Calculated properties

orthorhombic molybdenum(II) iodide (Cmce)
functional: DFT-PBEsol
lattice parameter a: 16.231 Å
length of lattice vector b: 12.544 Å
c-axis lattice parameter: 12.531 Å
observed: a = 15.803, b = 12.562, c = 12.562 Å (diffraction, on the paper's own axes)

orthorhombic Mn<sub>3</sub>B<sub>4</sub> (Immm)
functional: DFT-r2SCAN
heat of formation: -0.4 eV atom⁻¹
observed: formation enthalpy -236.4 kJ/mol, or -0.35 eV/atom (orthorhombic, 298 K)